## Be6As3P [#5]
DFT-r2SCAN results
volume: 14.3 A^3/atom

## Co2PtO5 (cobalt platinum oxide) [#15]
DFT-r2SCAN results
shear modulus of elasticity: 117 GPa
modulus of elasticity in tension: 299 GPa

## K2MoBr4 (potassium molybdenum bromide) [#123]
r2SCAN+U+rVV10 results
mass density: 3.47 g/cc
E_compound − E_competing phases: 60 meV per atom

## RbCr2O4 (rubidium chromium oxide) [#12]
DFT-PBE results
mass density: 4.22 g/cc
E_compound − E_competing phases: 71 meV per atom
cohesive energy: 4.96 eV per atom
electronic DOS g(E_F): 0.73 per eV per atom

## lanthanum orthotantalate (LaTaO4) [#36]
DFT-PBEsol results
mass density: 7.88 g/cc

## CsLuZn3Se5 (cesium lutetium zinc selenide) [#160]
r2SCAN+rVV10 results
mass density: 5.82 g/cc
cohesive energy: 3.64 eV per atom

## CaPt3S4 (calcium platinum sulfide) [#223]
DFT-r2SCAN results
shear modulus of elasticity: 43 GPa
modulus of elasticity in tension: 116 GPa

## Cs2FeVO5 (cesium iron vanadium oxide) [#46]
r2SCAN+U results
calculated electronic band gap: 3.32 eV

## MgVO3 [R-3]
DFT-PBEsol results
calculated electronic band gap: 0.00 eV

## ytterbium orthoarsenate (YbAsO4) [#141]
DFT-r2SCAN results
largest site-resolved magnetic moment: 0.97 μ_B
magnetic polarization J: 0.00 T

## Ba4CuFe3O12 (barium copper iron oxide) [#229]
r2SCAN+U results
E_form: -2.00 eV per atom

## Fe2IBr3 [#6]
r2SCAN+rVV10 results
E_form: -0.58 eV per atom

## γ-magnesium silver antimonide
DFT-PBE results
volume: 25.2 A^3/atom
experiment: MgAgSb (I-4c2): volume = 22.27 Å³/atom (diffraction)

## Li3YCl6 (lithium yttrium chloride) [#146]
r2SCAN+rVV10 results
mass density: 2.53 g/cc
E_compound − E_competing phases: 12 meV per atom
cohesive energy: 4.05 eV per atom

## TaNiSi (tantalum nickel silicide) [#62]
DFT-r2SCAN results
E_form: -0.71 eV per atom

## CaNi4P2 (calcium nickel phosphide) [#136]
r2SCAN+rVV10 results
net magnetic moment μ: 0.00 μB per atom

## NaAg2F6 (sodium silver fluoride) [#1]
DFT-r2SCAN results
E_form: -1.63 eV per atom

## calcium chloride iodide (CaICl) [#156]
r2SCAN+rVV10 results
E_form: -2.29 eV per atom

## BaSnWN4 (barium tin tungsten nitride) [#82]
DFT-HSE06 results
calculated minimum vertical gap between the valence and conduction bands: 3.43 eV
mass density: 5.94 g/cc
E_compound − E_competing phases: 132 meV per atom

## parakeldyshite (ZrNa2Si2O7) [#2]
DFT-r2SCAN results
net magnetic moment μ: 0.00 μB per atom

## Li2AuF5 (lithium gold fluoride) [#2]
DFT-r2SCAN results
E_form: -2.15 eV per atom

## Cd2Rb2Br5Cl [#83]
DFT-PBEsol results
net magnetic moment μ: 0.00 μB per atom

## LiCuTe (lithium copper telluride) [#186]
r2SCAN+rVV10 results
net magnetic moment μ: 0.00 μB per atom

## La3Cu3Sb4 (lanthanum copper antimonide) [#220]
DFT-PBE results
net magnetic moment μ: 0.00 μB per atom